Simulation summary

- Ag2In (Cm), -2.4% biaxial strain in the (001) plane: DFT-r2SCAN density of states within about 0.2 eV of the Fermi energy 0.266 states/eV per atom, strain energy per atom 7.793 meV atom⁻¹, average in-plane stress (tensile positive) -2.711 GPa
- ZrSi (Fm-3m): r2SCAN+rVV10 c44 26.96 GPa
- Ta2WGe6 (C222): DFT-PBE volume per atom 16.1 Å³/atom
- W3MoO12 (Pmm2), +0.8% biaxial strain in the (001) plane: DFT-r2SCAN strain energy per atom 2.464 meV atom⁻¹, average in-plane stress (tensile positive) 3.542 GPa
- NaLaS2 (R-3m): revPBE formation energy per atom -1.88 eV atom⁻¹
- rock-salt SrO (Fm-3m), at 4 GPa: rigid-ion Morse (force field) volume per atom 16.3 Å³/atom [measured: SrO (Fm-3m) at ambient pressure: volume = 17.19 Å³/atom (298 K, diffraction)]
- ordered MnS0.5Se0.5 (P-6m2), +2% uniaxial deformation along [1-100]: DFT (LDA) max. atomic spin moment ms 3.419 μ_B
- AlBiFe2O6 (C2/m): DFT-PBEsol (remark: not the ground state) density of states within about 0.2 eV of the Fermi energy 0.353 states/eV per atom, degree of spin polarisation around EF 23.14 %, max. atomic spin moment ms 1.712 μ_B